InGaN2 (Pmn2_1, #31) by HSE06@PBE → theoretical smallest direct gap 1.273 eV [measured: In0.5Ga0.5N (alloy, wurtzite, P63mc): band gap 1.75 eV (film, 295 K, optical absorption)]